Simulation summary

C40 NbSi2 [P6222]; r²SCAN; lattice constant a: 4.7945 Å; lattice constant c: 6.5815 Å; vs measured: a = 4.805, c = 6.603 Å (single crystal, single-crystal X-ray diffraction)
AlN (aluminium nitride), Zn incorporated on the Al sublattice; r2SCAN with HSE06 band edges + a polaron self-interaction correction (remark: such peaks were too low in GaN; this method missed its lab check on levels); emission peak if radiative (electron capture at charge 0): 3.78 eV
the gas-phase oxidative addition Ru(CH2CHCH2)2 + H2 → RuH2(CH2CHCH2)2; CCSD(T)//ωB97X-D3(BJ) (remark: the same calculation in ωB97M-V missed its lab check on transition metals' reaction enthalpies); reaction enthalpy at 298 K: -100.3 kJ/mol
Si0.5Ge0.5(100)-(2×1), with one H on each dimer atom, O atom (in O2; bonded to O, and to Ge of the surface) of reacted O3 (split into O (on Si) and O2 (on Ge and Si)), coverage 0.82 per nm²; r2SCAN ΔSCF on r2SCAN+rVV10 geometries (remark: not checked against measurements; one random arrangement of the alloy; other products may be lower); initial-state part of the O 1s shift (relative to O bonded to O in gaseous O3): -1.82 eV
Cl-terminated Ge(111) with one Cl per top-layer Ge atom, etch step Cl2(g) → Cl (near the surface, with no covalent bond to it) + Cl (on its neighbour Ge), with the surface's Ge-Ge parted (the first reaction of Cl2 near the Ge-Ge back bond of (*Ge)3GeCl), in-plane supercell area: 1.25 nm2; r2SCAN+rVV10; zero-point correction to the adsorption energy before reaction: 0.01 eV
Cl_O defect in a-In-Zn-O (In/Zn = 1/3), O site originally coordinated by three Zn (1.98, 2.03, 2.04 Å) and one In (2.06 Å), E<sub>F</sub> at the CBM, referenced to ½Cl<sub>2</sub> and ½O<sub>2</sub>; HISS (remark: a learned potential made the glass; not checked against measurements; one site in one model); formation energy (charge +1): 1.98 eV
amorphous oxide of Ga and Zn in the atomic ratio 2:1, Ga atom (with a share of the trapped electrons; neighbours O at 1.90, 1.98, 2.01 and 2.11 Å; nearest metal Ga at 2.61 Å; 1.56 Å from the defect) at an O vacancy (charge 0; the missing O was bonded to 3 Ga; nearest metals Ga at 1.4 Å, Ga at 1.6 Å, Ga at 2.3 Å, Ga at 3.4 Å and Zn at 3.4 Å); HSE06 ΔSCF on r2SCAN geometries (remark: not checked against measurements; a learned potential made the glass); core-level Ga 2p binding-energy shift (relative to its element's mean in the defect-free film): -0.32 eV
Ta in place of Hf at the 180° domain wall on (010) in polar orthorhombic (Pca21) Hf0.5Zr0.5O2, with the tetragonal pattern reversed and the polar layers in register, which is locally Pbca, cations ordered in planes that alternate along c, charge +1, defect at (0, 0, 0) of the non-polar parent's cell, one defect per 53 Å² of wall, wall moving with oxygen crossing the cation plane; LDA on r2SCAN+rVV10 geometries (remark: not checked against measurements); barrier for the same area of wall without the defect: 0.766 eV